Calculated properties

| formula | space group | case | method | remark | result | expt. |
|---|---|---|---|---|---|---|
| Ba3SrCaO9 | P4/nmm, #129 | - | HSE | - | calculated least direct gap 4.01 eV | - |
| Mn4Mg35GeO40 | C2/m, #12 | - | r²SCAN+U | - | largest atomic moment 4.23 μB; magnetisation 0.00 T; lead of parallel spins over the best other order -48 meV per magnetic atom | - |
| Cd3HgS4 | P-43m, #215 | - | r²SCAN+rVV10 | - | formation energy -0.64 eV per atom | - |
| Zn4NH4O2F5 | Pm, #6 | - | HSE | - | volume 11.2 Å³ per atom | - |
| Zn2InTi2TaO10 | Pbcm | - | r²SCANh | - | net magnetic moment 0.00 μB per atom | - |
| Pb4PtIr3O14 | Pmna | (010) surface | r²SCAN | perhaps lowered by a distortion | surface energy 1.18 J/m² | - |
| Ga3MoTi5 | P63/mcm, #193 | - | r²SCAN | - | formation energy -0.43 eV per atom | - |
| Ga3ZnPtIr3 | P4mm, #99 | (103) surface plane | r²SCAN | - | surface energy 1.38 J/m² | - |
| BiV3O9 | C2221 | - | r²SCAN+rVV10 | - | formation energy -2.28 eV per atom | - |
| YO | R-3m | - | r²SCAN+rVV10 | - | density 4.86 g/cm³; energy above competing phases 86 meV/atom; cohesive energy 6.78 eV/atom; states at Fermi level 0.18 per eV per atom | - |
| Sn3(SO4)2(SeO4)4 | P21/c | - | r²SCAN+rVV10 | - | electrons' distance to the next band at their edge 0.82 eV; holes' least distance to the next band, among the states near their edge 0.00 eV; hole mass in the lightest direction 13.31 mₑ; distance from the holes' edge to the other spin's 0.00 eV; holes' distance to the next band at their edge 0.05 eV | - |
| SnZr4C3 | P63/mmc, #194 | - | GGA-PBEsol | - | formation energy -0.93 eV per atom | - |
| Be2TaC2 | P-3m1, #164 | - | r²SCAN | - | formation energy -0.39 eV per atom | - |
| Zn5BeGa2Al10O24 | C2 | carriers: electrons | HSE | - | electron mass in HSE06, in the lightest direction 0.38 mₑ; electron mass in HSE06, in the heaviest direction 0.47 mₑ; assured density-of-states mass of the electrons in HSE06 0.40 mₑ; complexity factor of the electrons in HSE06 1; assured complexity factor of the electrons in HSE06 1; least vertical distance from the electrons' band to the next, near its edge, in HSE06 1.49 eV | - |
| SnO2 | P21/c | - | HSE | - | volume 11.9 Å³ per atom | SnO2 (P42/mnm): volume = 11.92 Å³/atom (diffraction) |
| Cd2HgO3 | R-3m, #166 | - | r²SCAN | - | density 8.68 g/cm³; energy above competing phases 7 meV/atom; cohesive energy 2.83 eV/atom | - |